formula	space group	case	method	remark	calculated direct gap Eg,dir [eV]	experimental value
aluminum arsenide AlAs	-	(110) face, t_film = 10.1 Å	HSEsol	-	1.913	bulk AlAs (F-43m): smallest direct gap = 3.0 eV (300 K)
alpha-GeSe	Pnma	isolated sheet, 3-layer-thick film	revPBE	-	0.948	GeSe (Pnma): smallest direct gap = 1.52 eV (nanostructure, 4 layers, diffuse reflectance)
Ca1 Cd1 H4 O4	P2/m	isolated sheet, 3-layer-thick film	r²SCAN+D4	-	3.385	-
Bi1 Sb1 Te3	P2₁/m	isolated sheet, 2-layer-thick film	DFT-PBEsol	-	0.482	-
hieratite (K₂SiF₆)	-	-	HSE06@PBE	-	9.449	optical gap = 9.6 eV (powder, 7.3 K, exciton peak in synchrotron VUV luminescence excitation spectrum)
Zn3SO2	Cmc21	(110) surface, 15.3 Å film	HSE06@PBE	-	3.074	-
As1 P1 Ta2	Imm2	(010) face, t_film = 3.4 Å	DFT-PBE	doubtful: the gap is so narrow that the bands may be crossed or inverted	0.064	-
S3 Se1 Sn2	Pmc2₁	isolated sheet, 2-layer-thick film	HSE03	-	1.497	-
monoclinic Ga₂O₃	-	(110) face, t_film = 12.0 Å	PBE0@PBE	doubtful: the cells may differ in a second way, such as a distortion that only some of them made, so their differences needn't come from the stated change	4.215	bulk Ga2O3 (β, C2/m): smallest direct gap = 4.9 eV (ARPES)
aluminum indium selenide AlIn₃Se₄	P1	-	PBE0@PBE	-	2.817	-
vacancy-ordered double perovskite Rb2SnBr6	Fm-3m	(111) surface, 19.1 Å film	DFT-HSE06	-	2.466	-
Ge1 O4 Zn2	I4̄2d	(110) face, t_film = 5.0 Å	HSE06@PBE	-	4.147	bulk Ge1 O4 Zn2 (R-3): band gap = 4.68 eV
InScS3	P63/mmc	(10-10) surface, 14.4 Å film	rev-vdW-DF2	-	0.821	-
scheelite ZrGeO₄	-	(001) face, t_film = 10.5 Å	BLYP	-	3.930	-
cadmium chloride CdCl₂	R3̄m	isolated sheet, 4-layer-thick film	LDA (VWN)	-	3.301	bulk CdCl2 (R-3m): band gap = 6.4 eV (single crystal, near-normal-incidence reflectance)
Sb2 Se3	Pnma	isolated sheet, 1 ML	PBE0@PBE	-	2.029	bulk Sb2 Se3 (orthorhombic, Pnma): smallest direct gap = 1.17 eV (298 K)
CuPt-ordered InGaP2	R3m	(11-20) surface, 8.0 Å film	PBE+D3	-	1.635	bulk Ga0.5In0.5P (CuPt-ordered, R3m): band gap = 1.85 eV (298 K, ordered alloy, smallest gap observed)
Zn2PI	R3m	(11-20) surface, 4.0 Å film	revPBE	-	3.008	-
Ge1 Si1	C2/m	(100) face, 12.8 Å layer with hydrogen surface passivation	AM05	-	0.922	-
zirconium titanium oxide ZrTiO₄	Pmma	(100) face, t_film = 5.8 Å	DFT-HSE06	-	4.170	bulk ZrTiO4 (alloy, Pbcn): band gap = 3.65 eV (diffuse reflectance at room temperature)
rutile (TiO₂)	-	(001) face, t_film = 7.4 Å	revTPSS	-	1.806	bulk TiO2 (rutile, P42/mnm): smallest direct gap = 3.2 eV
YSc4N5	C2/m	(100) surface, 9.3 Å film	DFT-PBEsol	-	0.653	-
Bi4 S3 Se3	Pm	isolated sheet, 2-layer-thick film	DFT (LDA)	-	0.996	-
wurtzite-derived MgGeN₂	-	(100) face, t_film = 13.8 Å	HSE03	-	2.414	MgGeN2 (Pna21): band gap = 4.28 eV (film, optical transmittance)
N2 Si1 Zn1	R3m	-	PW91	-	0.702	-
wurtzite InAs	-	(101̄0) face, t_film = 7.4 Å	DFT-PBEsol	-	0.797	InAs (wurtzite, P63mc): band gap = 0.44 eV (nanostructure, 300 K, polarized photocurrent spectroscopy)
copper indium oxide CuInO₂	P3m1	(112̄0) face, t_film = 3.5 Å	DFT-PBE	-	0.982	-
indium gallium arsenide InGa₂As₃	Cmc2₁	-	DFT-r2SCAN	-	0.628	-
Mo2 S3 Te1	P2₁/m	-	r²SCAN+rVV10	-	1.293	-
Cd3 S2 Se1	P3m1	(112̄0) face, t_film = 6.4 Å	DFT-HSE06	-	2.593	-
α-GeTe	R3m	-	DFT-PBE	-	0.737	-
lithium iodide LiI	-	(110) slab, ~11 Å thick	DFT-PBE	-	3.599	-